Calculated properties

2H-WSe2
functional: PBEsol on HSE06 bands with spin–orbit coupling
electron mobility μe in the c direction at 300 K: 209.6 cm² V⁻¹ s⁻¹
out-of-plane component of the electron mobility μn under in-plane strain (300 K): 209.6 cm² V⁻¹ s⁻¹
orientation-averaged mobility of holes at 300 K: 448.9 cm² V⁻¹ s⁻¹
hole mobility perpendicular to the c axis at 300 K: 510.3 cm² V⁻¹ s⁻¹
hole drift mobility μp (∥ c, T = 300 K): 326.2 cm² V⁻¹ s⁻¹
average hole mobility in the strained plane at 300 K: 510.3 cm² V⁻¹ s⁻¹
observed: electron mobility = 100 cm²/(V s), hole mobility = 80 cm²/(V s), hole mobility = 178 cm²/(V s) (4.3e+16 carriers per cm³, in the basal plane, 295 K, Hall mobility, van der Pauw Hall effect), hole mobility = 80 cm²/(V s) (1e+16 carriers per cm³, 295 K, Hall mobility, Hall coefficient and conductivity)

Ge2Si (I41/amd)
functional: PBEsol on HSE06 bands with spin–orbit coupling
electron mobility μe in the c direction at 300 K: 346.4 cm² V⁻¹ s⁻¹
orientation-averaged mobility of holes at 300 K: 1771 cm² V⁻¹ s⁻¹
hole mobility perpendicular to the c axis at 300 K: 1775 cm² V⁻¹ s⁻¹
hole drift mobility μp (∥ c, T = 300 K): 1765 cm² V⁻¹ s⁻¹
average hole mobility in the strained plane at 300 K: 1770 cm² V⁻¹ s⁻¹
hole mobility μ⊥ at 300 K (perpendicular to the strain plane): 1775 cm² V⁻¹ s⁻¹

SnGeSi4 (I-4m2)
functional: PBEsol on HSE06 bands with spin–orbit coupling
electron mobility μe in the c direction at 300 K: 60.57 cm² V⁻¹ s⁻¹
out-of-plane component of the electron mobility μn under in-plane strain (300 K): 60.57 cm² V⁻¹ s⁻¹
hole mobility perpendicular to the c axis at 300 K: 5107 cm² V⁻¹ s⁻¹
average hole mobility in the strained plane at 300 K: 5107 cm² V⁻¹ s⁻¹